DFT results

Compound	Symmetry	System	experimental value	Method	Remark	Result
Ba2SrTi3O9	P-3m1, No. 164	-	-	MACE-MPA-0 (machine-learned potential)	-	elastic tensor component C44 98.04 GPa
ordered Sr0.5Ba0.5F2	P4/mmm, No. 123	-	-	PET-MAD-S 1.6 (machine-learned potential)	-	elastic tensor component C44 32.23 GPa; Poisson's ratio from the Hill-averaged bulk and shear moduli 0.289; polycrystalline P-wave velocity 4.841 km/s; transverse wave speed c_T in a polycrystalline solid 2.637 km/s; Debye temperature (elastic) 334.4 K
FeNiCdPb	P4mm, No. 99	-	-	PET-OMat-S (machine-learned potential)	-	elastic tensor component C44 10.25 GPa; Poisson's ratio from the Hill-averaged bulk and shear moduli 0.430; polycrystalline P-wave velocity 2.933 km/s; transverse wave speed c_T in a polycrystalline solid 1.029 km/s; Debye temperature (elastic) 134.4 K
Ga2Al2AsSb3	R3m	-	-	MACE-MPA-0 (machine-learned potential)	-	elastic tensor component C44 22.91 GPa
Pb2CGe	P63mc	-	-	PET-OMat-S (machine-learned potential)	-	elastic tensor component C44 17.19 GPa
ordered In0.5Ga0.5As	P3m1, No. 156	keeping the InGaSb2 lattice	-	PET-OMat-S (machine-learned potential)	-	elastic tensor component C44 20.00 GPa; Poisson's ratio from the Hill-averaged bulk and shear moduli -0.002; polycrystalline P-wave velocity 3.219 km/s; transverse wave speed c_T in a polycrystalline solid 2.278 km/s; Debye temperature (elastic) 228.4 K
K2Na2OI2	I4/mmm, No. 139	-	-	SevenNet-l3i5 (machine-learned potential)	-	elastic tensor component C44 5.26 GPa; Poisson's ratio from the Hill-averaged bulk and shear moduli 0.317; polycrystalline P-wave velocity 3.025 km/s; transverse wave speed c_T in a polycrystalline solid 1.566 km/s; Debye temperature (elastic) 163.7 K
Sn7Ge2Si7	P3m1	-	-	GFN1-xTB (tight binding)	-	elastic tensor component C44 12.05 GPa; Poisson's ratio from the Hill-averaged bulk and shear moduli 0.354; calculated Vickers hardness (empirical relation) 2.612 GPa; polycrystalline P-wave velocity 4.116 km/s; transverse wave speed c_T in a polycrystalline solid 1.954 km/s; Debye temperature (elastic) 218.5 K
cubic HfO2	Fm-3m	-	HfO2 (P21/c): Debye temperature 484 K (polycrystal, from elastic constants, from sonic-resonance elastic moduli); HfO2 (phase not stated): Poisson's ratio 0.2	PBE	-	elastic tensor component C44 66.21 GPa; Poisson's ratio from the Hill-averaged bulk and shear moduli 0.305; polycrystalline P-wave velocity 6.132 km/s; transverse wave speed c_T in a polycrystalline solid 3.248 km/s; Debye temperature (elastic) 487.9 K
ordered InSe0.75S0.25	P3m1, No. 156	-	-	PET-OMAD-S+D3(BJ) (machine-learned potential)	-	elastic tensor component C44 14.84 GPa
InAl2Sb3	P3m1, No. 156	-	-	PET-OMAD-S (machine-learned potential)	-	elastic tensor component C44 21.65 GPa; Poisson's ratio from the Hill-averaged bulk and shear moduli 0.271; calculated Vickers hardness (empirical relation) 3.787 GPa; polycrystalline P-wave velocity 4.081 km/s; transverse wave speed c_T in a polycrystalline solid 2.288 km/s; Debye temperature (elastic) 241.7 K
niobium phosphide	I4_1md, No. 109	-	C44 109 GPa (tetragonal non-centrosymmetric, single crystal, 77 K, ultrasound pulse-echo)	CHGNet 0.3.0 (machine-learned potential)	-	elastic tensor component C44 39.21 GPa; Poisson's ratio from the Hill-averaged bulk and shear moduli 0.393; polycrystalline P-wave velocity 5.723 km/s; transverse wave speed c_T in a polycrystalline solid 2.402 km/s; Debye temperature (elastic) 319.9 K
In3PAs2	P3m1, No. 156	-	-	LDA	doubtful	elastic tensor component C44 24.95 GPa; Poisson's ratio from the Hill-averaged bulk and shear moduli 0.307; calculated Vickers hardness (empirical relation) 4.210 GPa; polycrystalline P-wave velocity 4.289 km/s; transverse wave speed c_T in a polycrystalline solid 2.264 km/s; Debye temperature (elastic) 252.0 K
Cs2LiAlI6	P4/mmm, No. 123	-	-	MACE-MPA-0 (machine-learned potential)	-	elastic tensor component C44 5.68 GPa
Ti2WN3	I4/mmm, No. 139	-	-	PET-OMAD-S (machine-learned potential)	-	elastic tensor component C44 76.18 GPa; Poisson's ratio from the Hill-averaged bulk and shear moduli 0.319; polycrystalline P-wave velocity 7.075 km/s; transverse wave speed c_T in a polycrystalline solid 3.650 km/s; Debye temperature (elastic) 574.0 K
B2 nickel monoaluminide	Pm-3m, No. 221	-	C44 116.8 GPa (single crystal)	LDA	-	elastic tensor component C44 133.0 GPa
Cu3Au-type TaIr3	-	-	-	r²SCAN	-	elastic tensor component C44 271.2 GPa; Poisson's ratio from the Hill-averaged bulk and shear moduli 0.237; polycrystalline P-wave velocity 5.549 km/s; transverse wave speed c_T in a polycrystalline solid 3.257 km/s; Debye temperature (elastic) 436.9 K
CdHgTe2	P3m1	-	-	PBEsol	-	elastic tensor component C44 11.27 GPa; Poisson's ratio from the Hill-averaged bulk and shear moduli 0.354; polycrystalline P-wave velocity 2.942 km/s; transverse wave speed c_T in a polycrystalline solid 1.399 km/s; Debye temperature (elastic) 143.9 K
Ti2NbN3	P-3m1, No. 164	-	-	PET-OMat-S (machine-learned potential)	-	elastic tensor component C44 168.7 GPa
B2 AgMg	-	-	C44 48 GPa (B2, single crystal, 298 K)	r²SCAN	-	elastic tensor component C44 55.01 GPa; Poisson's ratio from the Hill-averaged bulk and shear moduli 0.302; polycrystalline P-wave velocity 4.340 km/s; transverse wave speed c_T in a polycrystalline solid 2.312 km/s; Debye temperature (elastic) 293.6 K
LiNbO3-type lithium tantalate	-	-	C44 94.9 GPa (single crystal), Poisson's ratio 0.207 (trigonal, 298 K, Hill average of measured adiabatic single-crystal elastic constants), longitudinal speed of sound 6.19 km/s (acoustic velocity for backward Brillouin scattering), transverse speed of sound 3.514 km/s (trigonal, 298 K, Hill average of measured adiabatic single-crystal elastic constants), Debye temperature 504 K (single crystal, from elastic constants, tantalum-rich crystal, from measured elastic constants)	r²SCAN	-	elastic tensor component C44 95.62 GPa; Poisson's ratio from the Hill-averaged bulk and shear moduli 0.218; polycrystalline P-wave velocity 5.880 km/s; transverse wave speed c_T in a polycrystalline solid 3.532 km/s; Debye temperature (elastic) 531.0 K
In5As3Sb2	I-4m2	-	-	PBEsol	doubtful	elastic tensor component C44 30.28 GPa; Poisson's ratio from the Hill-averaged bulk and shear moduli 0.302; calculated Vickers hardness (empirical relation) 3.430 GPa; polycrystalline P-wave velocity 3.768 km/s; transverse wave speed c_T in a polycrystalline solid 2.008 km/s; Debye temperature (elastic) 213.2 K
zirconium silicon selenide	P4/nmm, No. 129	-	-	MACE-MPA-0 (machine-learned potential)	-	elastic tensor component C44 84.93 GPa; Poisson's ratio from the Hill-averaged bulk and shear moduli 0.169; polycrystalline P-wave velocity 5.860 km/s; transverse wave speed c_T in a polycrystalline solid 3.700 km/s; Debye temperature (elastic) 457.7 K
Mg2TiSiO6	R3	-	-	rigid-ion Morse (force field)	-	elastic tensor component C44 56.38 GPa; Poisson's ratio from the Hill-averaged bulk and shear moduli 0.306; polycrystalline P-wave velocity 8.741 km/s; transverse wave speed c_T in a polycrystalline solid 4.624 km/s; Debye temperature (elastic) 716.5 K